We ran r2SCAN on ScVP2O8 (space group C2/m) and found that its unit cell dimension a is 7.890 Å, its lattice constant b is 5.276 Å and its unit-cell parameter c is 6.477 Å. When a cobalt-for-titanium substitution in IrSiTi (space group Pnma) (1 in 8) is calculated with vdW-DF-C09, the electronic density of states near the Fermi level (within about 0.4 eV) is 0.670 states/eV per atom, the spin polarisation in the vicinity of the Fermi level is 0.91 %, the net μ$_{spin}$ per cell is 0.736 Bohr magnetons and the max. atomic spin moment m$_{s}$ is 0.661 Bohr magnetons. When a neutral P vacancy in RaCd2P2 (space group I4/mmm) (25-atom cell, from the pure elements) is calculated with HSE06 (remark: doubtful: it includes the strain energy of another functional's geometry), the formation energy E$_{f}$ is 2.0 eV. We ran PBEsol on inverse Heusler AlCoMn$_{2}$ (remark: doubtful) and found that its unit cell dimension a is 5.646 Å. As measured, AlCoMn2 (F-43m) has a = 5.798 Å (polycrystal, powder X-ray diffraction).